Calculated properties

At the PBE+U level, NaNiSnO4 [Pmc21] shows a largest local magnetic moment (spin contribution) of 1.390 μ_B.
At the DFT-PBEsol level, CoZnS2 [Cm] shows a largest local magnetic moment (spin contribution) of 1.627 μ_B.
At the DFT-PBE level, Re4Ni8Ga3Ge [R-3m] shows a largest local magnetic moment (spin contribution) of 0.010 μ_B.
At the PBE+U level, Li2CrO3 [C2/c] shows a largest local magnetic moment (spin contribution) of 2.100 μ_B.
At the DFT-PBE level, TaV2Ga2 [P4/mbm] shows a largest local magnetic moment (spin contribution) of 0.000 μ_B.
At the DFT-PBE level, VMnP2S6 [C2] shows a largest local magnetic moment (spin contribution) of 4.169 μ_B.
At the DFT-PBE level, NiPO4 (nickel(III) phosphate) [P3_121] shows a largest local magnetic moment (spin contribution) of 1.886 μ_B.
According to DFT-r2SCAN, Pb2FeTaO6 [Fm-3m] (spins ferromagnetic) has a largest local magnetic moment (spin contribution) of 3.964 μ_B. Measurements on Pb2FeTaO6 (alloy, R3m) find an ordered moment of 3.08 μB (for Fe, 10 K, neutron powder diffraction).
According to DFT-r2SCAN, MnCoTiO4 [Cmcm] has a largest local magnetic moment (spin contribution) of 4.510 μ_B.
At the PBE0 level, NiCrO4 [Cmcm] shows a largest local magnetic moment (spin contribution) of 1.607 μ_B.
At the optB86b-vdW+U level, CdMn3Se4 [P3m1] ((0001)-plane biaxial strain: +2.4%, cell clamped out of plane) shows a largest local magnetic moment (spin contribution) of 4.613 μ_B.
According to DFT-r2SCAN, NaMn7O7F [P3m1] (remark: not the ground state) has a largest local magnetic moment (spin contribution) of 4.530 μ_B.
At the DFT-r2SCAN level, Ni2Ti2O7 [C2/m] shows a largest local magnetic moment (spin contribution) of 1.960 μ_B.
According to DFT-PBEsol, LiBiCr4O8 [I-4m2] (ε_[100] = +3.6%, uniaxial) has a largest local magnetic moment (spin contribution) of 2.693 μ_B, an E(ε) − E(0) of 4.242 meV atom⁻¹ and an applied uniaxial stress (σ > 0 for tension) of 3.468 GPa.
According to PBE+U, VSeNbO6 [Ima2] has a largest local magnetic moment (spin contribution) of 1.020 μ_B.
At the DFT (LDA) level, TaMo3S5Se3 [P3m1] (remark: doubtful) shows a largest local magnetic moment (spin contribution) of 0.000 μ_B.
At the DFT-PBE level, Rb2MnTe2 [Ibam] shows a largest local magnetic moment (spin contribution) of 4.222 μ_B.
At the DFT-r2SCAN level, Pb2MnO3F [P4/nmm] shows a largest local magnetic moment (spin contribution) of 3.750 μ_B.
According to PBE+U, CsLaV2O7 [P4/mmm] has a largest local magnetic moment (spin contribution) of 0.000 μ_B.
According to DFT-PBEsol, EuPd2Sn2 [P4/nmm] has a largest local magnetic moment (spin contribution) of 6.518 μ_B.
According to TPSS, Sr2TiMnO6 [P4/mmm] has a largest local magnetic moment (spin contribution) of 2.595 μ_B.
At the DFT-PBEsol level, Na4CuPdF8 [P-1] ((100) biaxial strain, ε = +0.8%) shows a largest local magnetic moment (spin contribution) of 0.696 μ_B, an E(ε) − E(0) of 0.332 meV atom⁻¹ and a mean in-plane stress σ∥ (positive = tensile) of 0.488 GPa.
At the DFT-PBEsol level, rhombohedral bismuth ferrite ((0001)-plane biaxial strain: +1.5%, cell clamped out of plane) shows a largest local magnetic moment (spin contribution) of 3.647 μ_B and a mean in-plane stress σ∥ (positive = tensile) of 4.981 GPa. Measurements on unstrained BiFeO3 (rhombohedrally distorted perovskite, R3c) find an ordered moment of 4.11 μB (single crystal, for Fe).
According to PBE+U, K3MnSn2O7 [C2/c] has a largest local magnetic moment (spin contribution) of 3.790 μ_B.